First-principles data

compound & space group & system & observed & theory & result \\
\hline
SrBi2Ta2O9 & I4/mmm & - & - & DFT (PBEsol) & electron effective mass m* 0.41 m₀ \\
Mn4CdO8 & C2/m & - & - & revPBE & largest local magnetic moment (spin contribution) 3.780 μ_B \\
indium gallium aluminum phosphide InGa3Al2P6 & P3m1, no. 156 & - & - & TPSS & electron effective mass m* 0.18 m₀ \\
GaSb (gallium(III) antimonide) & I-4m2, no. 119 & - & - & PET-OMat-S (machine-learned potential) & volume 24.2 A^3/atom \\
ordered W0.5Mo0.5N & Pmm2, no. 25 & - & - & AM05 & electronic DOS in a window of about ±0.2 eV centered on the Fermi energy 0.504 states/eV per atom; Fermi-surface average of vF 5.650 10⁵ m/s \\
CaZrO3 & P4mm & on the lattice of PbZrO3 & - & GW (G0W0 from PBE) & theoretical Eg (direct) 5.248 eV \\
Y2Ti2O5S2 (yttrium titanium oxysulfide) & I4/mmm, no. 139 & 4 GPa & Y2Ti2O5S2 (I4/mmm) at ambient pressure: a = 3.77, c = 22.806 Å (powder diffraction) & r2SCAN meta-GGA & length of lattice vector a 3.748 Å; cell length c 22.68 Å; ρ_calc 4.353 g/cm^3; average nearest-neighbor distance 2.138 Å \\
zinc-blende Si0.5Ge0.5 & F-43m, no. 216 & +1.12% shear, axes [110] and [001] & - & AM05 & lowest q = 0 optical phonon frequency ν_opt (minus sign if imaginary) 410.1 cm-1 \\
intermetallic TiVGa5 & Pmc21, no. 26 & -1% isotropic strain within the (010) plane & - & PW91 & electronic DOS in a window of about ±0.4 eV centered on the Fermi energy 0.493 states/eV per atom \\
cubic perovskite CsHgCl3 & - & - & - & PBE+D3 & enthalpy of formation -1.32 eV atom⁻¹ \\
ordered Mo2Se0.5S0.5 & P3m1, no. 156 & - & - & r2SCAN+rVV10 & electronic DOS in a window of about ±0.4 eV centered on the Fermi energy 0.772 states/eV per atom \\
Co2Ni2GeSi & P-6m2, no. 187 & - & - & MACE-MPA-0 (machine-learned potential) & lowest q = 0 optical phonon frequency ν_opt (minus sign if imaginary) 88.85 cm-1 \\